PET-OMat-S (machine-learned potential) predicts that Nb3Sb in Pm-3n (-2% uniaxial strain along [001]) has a volume per atom of 18.7 Å³/atom. In experiments on unstrained Nb3Sb (Pm-3n), the volume is 18.24 Å³/atom (diffraction). PBEsol gives MnLaGe in P4/nmm (+1% uniaxial strain along [001]) an electronic density of states near the Fermi level (within about 0.2 eV) of 0.801 states/eV per atom, a spin polarization ratio near the Fermi energy of -70.38 %, a highest spin moment of any atom of 2.009 Bohr magnetons, a magnetocrystalline anisotropy per atom (positive favours an easy axis over an easy plane) of 0.206 meV/atom, a K<sub>u</sub> of 1.613 MJ/m³ and an orbital moment m<sub>orb</sub> of the most strongly magnetic element of 0.015 Bohr magnetons. In the lab, unstrained MnLaGe (P4/nmm) shows an ordered moment of 3.58 μB (for Mn, 2 K, neutron powder diffraction). N12 gives chalcopyrite ZnSiAs2 in I-42d (+1.2% uniaxial strain along [001]) a conduction-band effective mass of 0.07 m₀. HSE06+D3(BJ) gives Al2B4N3As3 in Amm2 (remark: doubtful: it includes the strain energy of another functional's geometry) a ΔE<sub>f</sub> of -0.12 eV per atom.